Calculated properties

At the MACE-MPA-0 (machine-learned potential) level, Sn4MgSe2Te3 [R3m] (fixed Pb4MgSe2Te3 cell) (remark: without LO-TO splitting) shows a top zone-centre optical mode of 167 cm^-1. According to r²SCAN+D3(BJ), wolframite-type MgWO4 [P2/c] has a lowest q = 0 optical phonon frequency ν_opt (minus sign if imaginary) of 100.1 cm^-1, an average electronic part of the relative permittivity of 4.114 and a n_∞ (orientational average) of 2.028. Experiment gives it a refractive index of 2.0478 (at 633 nm, middle principal value, prism coupler). According to LDA, K3ClBr2 [P-3m1] (at 1.5 GPa) has a theoretical bandgap of 4.31 eV. At the r²SCAN+rVV10 level, Zr3Bi2 [R-3m] shows a formation energy per atom of -0.35 eV atom⁻¹. At the r2SCAN level, Ba2CaMg6Sb6 [P-31m] shows an electron effective mass m* of 0.33 mₑ. According to optB86b-vdW, CdNbAu2 [P4/mmm] has a cell volume per atom of 18.0 Å³ per atom. According to r²SCAN+SOC, NbVRe2 [Fm-3m] has a formation energy per atom of -0.32 eV atom⁻¹. According to PBEsol, In5GaAs2P4 [C2] has a formation energy per atom of -0.23 eV atom⁻¹. According to r2SCAN, GaAl3N3P [Amm2] (at 1.5 GPa) (remark: without LO-TO splitting) has a top zone-centre optical mode of 614 cm^-1. At the HSE06 level, MgBeSn2P4 [I-4] shows a theoretical bandgap of 1.89 eV. According to r²SCAN+D3(BJ), Ge3P4 [P-43m] has a cell volume per atom of 20.0 Å³ per atom. According to PET-MAD-S 1.6 (machine-learned potential), Sc2CuIn [P4/mmm] has a cell volume per atom of 19.5 Å³ per atom. According to r2SCAN, La2MnCoSi6 [Amm2] ((001) in-plane biaxial strain of -1.5%) has a lowest q = 0 optical phonon frequency ν_opt (minus sign if imaginary) of 106.5 cm^-1. According to GFN1-xTB (tight binding), B5N2P2As [I-4m2] (at 7.5 GPa) (remark: without LO-TO splitting) has a top zone-centre optical mode of 939 cm^-1. At the r2SCAN level, L12 TiNi3 shows a Voigt–Reuss–Hill shear modulus of 105.6 GPa, a Young's modulus (Voigt–Reuss–Hill average) of 271.5 GPa, a second-order elastic constant C11 of 314.1 GPa, a second-order elastic constant C12 of 159.5 GPa, a second-order elastic constant C44 of 130.1 GPa and a Poisson's ratio (Voigt–Reuss–Hill average) of 0.286. According to PBEsol, Cu2PS4 [I-42m] ((001) biaxial strain, ε_∥ = +2.4%, ε_⊥ = 0) has a lowest q = 0 optical phonon frequency ν_opt (minus sign if imaginary) of 90.07 cm^-1.